Calculations on monoclinic RhPbS in P2_1/c with SCAN yield a computed band-gap energy of 0.00 eV. With HSEsol, we obtain for tetragonal UIr2Ge2 in I4/mmm (+3% biaxial (001) strain at constant perpendicular cell length) (remark: not the ground state) a computed band-gap energy of 0.00 eV. Calculations on AlB5N3Sb3 in Amm2 with DFT-HSE06 yield a computed band-gap energy of 0.00 eV. Calculations on rhombohedral Mg6S5Se in R3m with DFT-HSE06 yield a computed band-gap energy of 3.86 eV. Calculations on monoclinic Pb4Si7C in Pm with optB88-vdW yield a computed band-gap energy of 0.00 eV. With DFT-HSE06, we obtain for orthorhombic Eu2SnSeTe2 in Immm a computed band-gap energy of 0.93 eV. Calculations on rhombohedral Sc4PtCu2Ga in R-3m with HSE12s yield a computed band-gap energy of 0.00 eV. Calculations on cubic ordered PbSe0.5Te0.5 in Fd-3m with GW (G₀W₀@r2SCAN) yield a computed band-gap energy of 0.92 eV. Measurements on PbSe0.5Te0.5 (alloy, Fm-3m) find a band gap of 0.3 eV (300 K, optical gap). Calculations on 2H beta-gallium selenide (uniaxial [0001] strain of +1%) with LDA (VWN) yield a computed band-gap energy of 0.87 eV. Measurements on unstrained GaSe (P63/mmc) find a band gap of 2.0 eV. Calculations on orthorhombic carbon dioxide (CO2) in Pbcn (4.5 GPa) with DD-r2SCANH yield a computed band-gap energy of 11.63 eV. Calculations on β-molybdenum disilicide (uniaxial [0001] strain of -3%) with DFT-PBEsol yield a computed band-gap energy of 0.00 eV. Calculations on GaSb in Pa-3 (+1.6% biaxial strain in the (111) plane) with DFT-r2SCAN yield a computed band-gap energy of 0.00 eV. Measurements on unstrained GaSb (F-43m) find a band gap of 0.8 eV (80 K, optical absorption edge). Calculations on NbW2Mo8 in C2/m (-2.4% biaxial strain in the (010) plane, other dimensions held) with DFT-PBEsol yield a computed band-gap energy of 0.00 eV. With GW (G₀W₀@HSE06), we obtain for Mg6S2SeTe3 in P3m1 a computed band-gap energy of 3.29 eV. With DFT-r2SCAN, we obtain for chalcopyrite CuTlTe2 (at the lattice parameters of CuInTe2) a computed band-gap energy of 0.00 eV. In the lab, unstrained CuTlTe2 (phase not stated) shows a band gap of 0.9 eV. With TASK, we obtain for trigonal PbHg4S5 in P3m1 a computed band-gap energy of 0.38 eV. Calculations on monoclinic C4H10N12O8 in C2/c (3 GPa) with HSE06+D3(BJ) yield a computed band-gap energy of 4.14 eV. With GW (G₀W₀@HSE06), we obtain for monoclinic ordered In0.5Ga0.5Cl3 in C2 a computed band-gap energy of 6.60 eV. Calculations on Mn3Ga in Pm-3m with DFT-r2SCAN yield a computed band-gap energy of 0.00 eV. As measured, Mn3Ga (tetragonal DO22, I4/mmm) has a band gap of 0 eV (a metal, no gap). With DFT-HSE06, we obtain for monoclinic ordered GeS0.4Se0.4Te0.2 in C2/m a computed band-gap energy of 0.41 eV. With PBEsol0, we obtain for orthorhombic C2N2O in Cmce a computed band-gap energy of 7.28 eV. Calculations on triclinic ordered Sr0.5Ca0.5Sn0.5Ge0.5Se2 in P1 with TM (remark: doubtful: the cells may differ in a second way, such as a distortion that only some of them made, so their differences needn't come from the stated change) yield a computed band-gap energy of 1.55 eV. Calculations on rhombohedral ordered Mg0.25Zn0.75S0.5Se0.5 in R3m with PBE0 yield a computed band-gap energy of 3.46 eV. With DFT (LDA), we obtain for trigonal W3VMn8 in P3m1 a computed band-gap energy of 0.00 eV. Calculations on cubic MoAg in Pm-3m with DFT-r2SCAN yield a computed band-gap energy of 0.00 eV. With vdW-DF, we obtain for monoclinic NiSnSe3 in C2/m a computed band-gap energy of 0.30 eV. With DFT-HSE06, we obtain for trigonal silicon carbide (SiC) in P3m1 (biaxially strained by +1% in the (11-20) plane) a computed band-gap energy of 2.53 eV. In the lab, unstrained SiC (4H, P63mc) shows a band gap of 3.26 eV (below 5 K). With PBEsol+DMFT, we obtain for monoclinic CoRuP2 in P2_1/m (uniaxial [010] strain of -0.5%) a computed band-gap energy of 0.00 eV. With DFT-HSE06, we obtain for trigonal ordered ReTiS1.5Te2.5 in P3m1 a computed band-gap energy of 0.00 eV. With DFT-PBEsol, we obtain for Na2ScTiO4 in P2/m (+0.8% biaxial strain in the (001) plane) a computed band-gap energy of 0.00 eV. Calculations on NbVS2Se2 in P-3m1 (spins ferromagnetic) with DFT-PBEsol yield a computed band-gap energy of 0.00 eV. Calculations on ZrPtS4 in I41md with r2SCAN-L yield a computed band-gap energy of 0.00 eV.